DFT results

When a neutral Si vacancy defect in HfTiSi [Pnma] (24 atoms per supercell, pure elements as reference) is calculated with PBEsol, the defect formation enthalpy ΔH_f is 3.83 eV. Measurements on AgSbO3 (phase not stated) find a band gap of 2.3 eV. When silver antimonate [C2/m] is calculated with r2SCAN, the calculated widest gap in the density of states around E_F is 0.654 eV and the calculated energy gap between occupied and unoccupied states is 0.654 eV. When TaV2Si6(001) [C222] (slab thickness = 12.8 Å) is calculated with r2SCAN, the surface energy is 2.29 J m-2. We ran HSE06 on the (100) surface of BaAl2S4 [I422] (3.8 Å film) and found that its ionisation energy is 6.51 eV. We ran PBEsol on the (001) surface of CaPdIn2 [Cmcm] (7.7 Å film) (remark: doubtful) and found that its N(E) within ~0.2 eV of E_F is 0.626 states/eV per atom. When S at the O position (2-fold site) in NaInGe2O6 [C2/c] (1 out of 24) is calculated with HSE06, the calculated widest gap in the density of states around E_F is 3.632 eV and the calculated energy gap between occupied and unoccupied states is 3.632 eV. When Rb substituting for K in K2AuBr4 [P4/mmm] (1 in 8) is calculated with HSE06, the N(E) within ~0.4 eV of E_F is 0.301 states/eV per atom. We ran HSE06 on SrAgSi [I-4m2] and found that its N(E) within ~0.4 eV of E_F is 0.468 states/eV per atom. We ran SCAN on the (100) surface of CaAl2Se4 [I422] (14.9 Å film) and found that its ionisation energy is 6.44 eV. When Sc3AsSe2 [C2/m] is calculated with r2SCAN, the cell volume per atom is 20.6 Å³ per atom. When Cl at the S position (next to 2 Mo and 1 W) in a sheet of WMoS2Se2 (1 out of 12) is calculated with PBEsol (remark: doubtful), the WF is 3.60 eV. Experiment gives KICl2 (P21/c) a volume of 33.47 Å³/atom (diffraction). When KICl2 [P63/mmc] is calculated with SevenNet-0 (machine-learned potential) (remark: doubtful: it relaxed to a cell whose proportions differ from the given one's by over 8%), the cell volume per atom is 43.8 Å³ per atom.